Calculated properties

- Pb2O3 in #14: B3LYP unit-cell edge length a 7.717 Å, b 5.745 Å, cell parameter along the c axis 7.989 Å, lattice angle β 112.67 degrees
- BaSn5 in #191: r2SCAN atomisation energy per atom 3.34 eV/atom
- beta-FeSO4: HSE06 (remark: in its own antiferromagnetic order) net magnetization 0.00 μ_B/atom
- Cs2AgBiCl6 double perovskite in Fm-3m: HSE06 atomic volume 32.6 Å^3/atom [experiment: volume = 31.43 Å³/atom (293 K, diffraction)]
- EuMg2Sb2 in #164: BLYP atomic volume 31.2 Å^3/atom [experiment: volume = 29.49 Å³/atom (diffraction)]
- hexagonal TaSi2: PBE+D3 net magnetization 0.00 μ_B/atom
- C14 ZrAl2 in #194: PET-MAD (a learned potential that was trained on r²SCAN), at its own relaxed structure and not DFT's E_form -0.62 eV/atom [experiment: formation enthalpy = -0.5835 eV/atom (C14 Laves, MgZn2 type (hP12), 298 K, solution calorimetry in liquid Al)]
- alpha-Cs3Sb2Cl9 in #150: vdW-DF2 calculated minimum vertical gap between the valence and conduction bands 2.50 eV [experiment: Cs3Sb2Cl9 (orthorhombic beta phase, Pnma): optical gap = 2.98 eV (UV-vis diffuse reflectance)]
- CeRu4P12 in #204: LDA atomic volume 14.9 Å^3/atom
- La3Te4 in #220: vdW-DF2 E_form -1.59 eV/atom
- PtTe in #166: optB86b-vdW longitudinal elastic wave velocity 3.00 km s⁻¹, transverse sound velocity v_t 1.54 km s⁻¹, Debye temperature θ_D 176 K
- tetragonal CdP2: RPBE atomic volume 24.8 Å^3/atom [experiment: volume = 23.04 Å³/atom (diffraction)]
- rhombohedral LaAlO3 in #167: B3LYP bulk modulus 189 GPa [experiment: bulk modulus = 190 GPa]
- Cs2HgSn3S8 in #19, on the r2SCAN+rVV10 structure: G₀W₀@r²SCAN calculated minimum vertical gap between the valence and conduction bands 3.08 eV [experiment: band gap = 2.72 eV (orthorhombic)]
- B19 TiPt in #51: r2SCAN E_form -1.00 eV/atom
- NdAlO3 in #167: r2SCAN total (electronic + ionic) dielectric constant 23.6 [experiment: static permittivity = 22 (powder, microwave permittivity)]